CsCl-type iron monoaluminide, biaxially strained by -1% in the (110) plane by PBE -> density of states within about 0.2 eV of the Fermi level 1.049 states/eV per atom, mean Fermi velocity 3.259 10⁵ m/s, spin polarisation near the Fermi level -72.65 %, largest spin moment on one atom 0.728 μB; vs expt.: unstrained FeAl (Pm-3m): ordered moment = 0 μB (for Fe)
HZO (HfZrO4) [Cmmm], P = 4 GPa by HSE06@PBE -> computed smallest direct gap 5.731 eV
Al4Mn2O9 [Pbam] by PBE+U -> largest spin moment on one atom 3.910 μB
beta-NaFeO2-type magnesium silicon nitride, uniaxially strained by +1% along [100] by PBE -> mean electron mass 0.35 m_e
Co4HfSc [F-43m] by r2SCAN (remark: doubtful: it includes the strain energy of another functional's geometry) -> energy of formation -0.19 eV/atom
Y4PO4Cl [C2/m] by SevenNet-l3i5 (machine-learned potential) -> lowest optical phonon at the zone centre (negative if imaginary) 36.74 cm⁻¹
tantalum pentoxide (Ta2O5) [Cmmm], biaxially strained by +1.6% in the (001) plane by LDA (remark: doubtful) -> energy relative to the unstrained cell 12.38 meV/atom
Pt2FeRe [Pmmm] by PET-OMat-S (machine-learned potential) (remark: not the ground state) -> volume 14.5 Å³/atom
Mg3S2Te [P3m1] by PBE -> volume 26.5 Å³/atom
HgPNI2 [Amm2] by optB88-vdW (remark: doubtful: the k-points may have missed a band edge, or a crossing of bands) -> mean electron mass 0.89 m_e
TiNi4As2 [P42/mnm], +3% uniaxial strain along [110], other dimensions held by revPBE -> density of states within about 0.4 eV of the Fermi level 0.843 states/eV per atom
zirconium disulfide (ZrS2), two-dimensional crystal, uniaxial strain εxx = -0.75%, x ∥ shortest lattice vector by PBE -> electron affinity 5.29 eV